DFT results

Calculations on TaGe in F-43m with MACE-MPA-0 (machine-learned potential) yield a V/N of 24.2 A^3/atom.
With PBE+U, we obtain for Ni2CrGa3O8 in P1 a V/N of 10.8 A^3/atom.
With MACE-MPA-0 (machine-learned potential), we obtain for Hg2SSe in P-4m2 (+1% biaxial strain in the (001) plane) a V/N of 29.2 A^3/atom.
With r2SCAN+D3(BJ), we obtain for MoNbS4 in P-6m2 a V/N of 18.6 A^3/atom.
Calculations on InGaAl2Sb4 in P-4m2 (-2% uniaxial strain along [110]) with PBE yield a V/N of 31.4 A^3/atom.
Calculations on TaVS4 in P-6m2 with PBE+D3(BJ) yield a V/N of 17.8 A^3/atom.
With PBEsol, we obtain for Mg3MnO4 in Pm-3m a V/N of 9.7 A^3/atom.
With PET-MAD-S 1.6+D3(BJ) (machine-learned potential), we obtain for SrPbTi2O6 in I4mm (+1.5% uniaxial strain along [100]) a V/N of 12.1 A^3/atom.
With PBEsol, we obtain for defect chalcopyrite manganese thiogallate (spins alternating (101) planes) a V/N of 21.1 A^3/atom. In the lab, MnGa2S4 (C2/c) shows a volume of 20.77 Å³/atom (diffraction).
With PBEsol, we obtain for TiWRu3Ni3 in Pmm2 (+1.5% biaxial strain in the (100) plane) a V/N of 12.9 A^3/atom.
Calculations on AgAlB4C4 in P2/m (-1% uniaxial strain along [001]) with PBE yield a V/N of 9.6 A^3/atom.
With LDA, we obtain for Al2B4N5P in Cm (at 1 GPa) a V/N of 11.3 A^3/atom.
With MACE-MPA-0+D3(BJ) (machine-learned potential), we obtain for K2HgTiTe4 in I-42m (-1.5% biaxial strain in the (001) plane) a V/N of 32.0 A^3/atom.
Calculations on hafnium silicate in F-43m with SevenNet-0+D3(BJ) (machine-learned potential) yield a V/N of 23.2 A^3/atom. Experiment gives HfSiO4 (I41/amd) a volume of 10.73 Å³/atom (diffraction).
With LDA, we obtain for Zr2AgCuSi4 in P-4m2 (+0.5% uniaxial strain along [110]) a V/N of 15.6 A^3/atom.
With SevenNet-0 (machine-learned potential), we obtain for BSbO4 in I4_1/amd a V/N of 9.4 A^3/atom.
With SevenNet-0 (machine-learned potential), we obtain for YInN2 in P4/mmm a V/N of 14.0 A^3/atom.
With LDA, we obtain for CdI2-type platinum diselenide a V/N of 19.2 A^3/atom. As measured, PtSe2 (P-3m1) has a volume of 20.18 Å³/atom (diffraction).
Calculations on BaSrZr2O6 in Fm-3m with WC yield a V/N of 14.4 A^3/atom.
Calculations on CoNi3SiGe3 in Pm with PBE yield a V/N of 13.3 A^3/atom.
With r2SCAN, we obtain for CdZn5S6 in P3m1 (at 0.5 GPa) a V/N of 20.3 A^3/atom.
Calculations on PtPd4 in R-3m with PBEsol yield a V/N of 14.6 A^3/atom.
With r2SCAN, we obtain for K2SnGeI6 in Pm a V/N of 43.8 A^3/atom.
Calculations on Nb2ZrGeO8 in Pmm2 with PBEsol yield a V/N of 10.6 A^3/atom.